First-principles data

Y₃SiC [Pm-3m], on the lattice of Sc3SiC by DFT (LDA) → D(E) averaged from about 0.2 eV below to about 0.2 eV above E_F 0.319 states/eV per atom
Sc6Sn2SiTe3 [C2/m], at 0.5 GPa by HSEsol+SOC → D(E) averaged from about 0.4 eV below to about 0.4 eV above E_F 0.174 states/eV per atom
Ca2Ge3O8 [C2/m] by DFT (PBEsol) → bulk elastic modulus 141 GPa
FePt2Hg [P4/mmm], on the lattice of FePt2Zn by optB88-vdW → magnetic moment 0.8 μB/atom
BaMgBiF [P4/nmm], +1% biaxial strain in the (001) plane by hybrid DFT (HSE06) → theoretical energy gap 1.5 eV; vs measured: unstrained BaMgBiF (LaOAgS-type (1111) tetragonal, P4/nmm): band gap = 0.9 eV (powder, diffuse reflectance)
HfZr₅C [Cm] by DFT (LDA) → D(E) averaged from about 0.4 eV below to about 0.4 eV above E_F 1.030 states/eV per atom
ordered In₀.₂₅Ga₀.₂₅Al₀.₅N [I-42m] by hybrid DFT (HSE06) → theoretical energy gap 3.1 eV
Sr2WO5 [C2/c] by BLYP (remark: doubtful: it includes the strain energy of another functional's geometry) → enthalpy of formation -2.8 eV atom⁻¹
ordered In₀.₄Al₀.₆As₀.₈Sb₀.₂ [Cm] by DFT (r2SCAN) (remark: without LO-TO splitting) → highest-frequency Γ mode without LO–TO splitting 351 1/cm
geikielite (MgTiO3) [R-3], -3% uniaxial strain along [0001] by vdW-DF-cx → theoretical energy gap 3.6 eV; vs measured: unstrained MgTiO3 (R-3): band gap = 3.7 eV (298 K)
Sr2Ru4Ge2AsP [Amm2] by DFT (PBEsol) → D(E) averaged from about 0.4 eV below to about 0.4 eV above E_F 0.464 states/eV per atom
CuPd2In3 [P-3m1] by HSE12s → D(E) averaged from about 0.2 eV below to about 0.2 eV above E_F 0.209 states/eV per atom
SrMgAg2In2 [P-3m1], +1.5% shear strain between [1-100] and [0001] by DFT (PBEsol) (remark: without LO-TO splitting) → highest-frequency Γ mode without LO–TO splitting 190 1/cm
CdIr2Sn2 [P-3m1], +3% biaxial strain in the (0001) plane by HISS → wavenumber of the lowest-lying optical phonon at the Brillouin zone centre (negative if imaginary) 68.26 1/cm
YGa₂ [P6/mmm] by DFT (r2SCAN) → V/N 21 Å³/atom; vs measured: volume = 21.10 Å³/atom (diffraction)
Ba₂PSbO₆ [Fm-3m] by DFT (PBEsol) → G_H 73.92 GPa, VRH-averaged elastic modulus E 191.0 GPa, Hill-averaged Poisson ratio 0.292, polycrystalline longitudinal sound velocity 6.137 km/s, polycrystalline shear wave velocity 3.326 km/s